Formula; Space group; Theory; Remark; V/N [Å³ per atom]; observed
GeI₂; P3̄m1; rev-vdW-DF2; -; 36.1; GeI2 (P-6m2): volume = 32.94 Å³/atom (diffraction)
Gd2S3-type Y₂O₃; -; HSE06 hybrid DFT; -; 12.7; Y2O3 (Ia-3): volume = 14.81 Å³/atom (diffraction)
TaNb₂Mo₃; Amm2; PET-OMAD-S (machine-learned potential); -; 16.3; -
Sc₁₀FeRu; P1̄; r²SCAN+rVV10; -; 21.7; -
Y₂Co₂Ga; C2/c; MACE-MPA-0 (machine-learned potential); -; 18.4; -
CsVP2S7; C2; DFT (PBEsol); -; 24.9; volume = 24.78 Å³/atom (293 K, diffraction)
Cr₂Pd₃Pt₃; Fmmm; r2SCAN meta-GGA; -; 14.7; -
Ni2AuIn2; P4/mbm; r2SCAN meta-GGA; -; 16.0; -
Mg2STe; R3m; DFT (PBEsol); -; 27.5; -
AgAlTe2; I-42d; PET-MAD-S 1.6+D3(BJ) (machine-learned potential); -; 30.1; volume = 29.31 Å³/atom (diffraction)
LaScPtNiZn₄; Amm2; HSE06 hybrid DFT; -; 18.2; -
Ba₂InO₃Br; P4/nmm; HSE06 hybrid DFT; -; 20.3; -
TiNiZnIn; F4̄3m; PET-OMat-S (machine-learned potential); -; 15.4; -
BaCo2O3; P2/m; MACE-MPA-0 (machine-learned potential); doubtful: it relaxed to a cell whose proportions differ from the given one's by over 8%; 16.1; -
Pd₅AuSb; P4/mmm; r2SCAN meta-GGA; -; 17.1; -
Ti₅O; C2/c; r²SCAN+rVV10; -; 14.8; -
Cs4Se2TeS3; P1; r2SCAN meta-GGA; -; 38.5; -
Mo₃Ge₂Si₄; I4/mmm; SevenNet-0 (machine-learned potential); -; 14.2; -
SrScAs; P4/nmm; DFT (PBEsol); -; 28.0; -
Sr2SiF8; C2/m; DFT (PBEsol); -; 14.1; -
FeCo8Ni3; P-31m; PET-OMat-S (machine-learned potential); -; 10.9; -
CoNi; Pnma; r2SCAN meta-GGA; -; 10.6; -
PbZrO₃; R3̄; DFT (PBEsol); doubtful: it relaxed to a cell whose proportions differ from the given one's by over 8%; 16.1; PbZrO3 (Pbam): volume = 14.25 Å³/atom (300 K, diffraction)
FeMn₅Pt₄; Amm2; DFT (PBEsol); doubtful; 13.4; -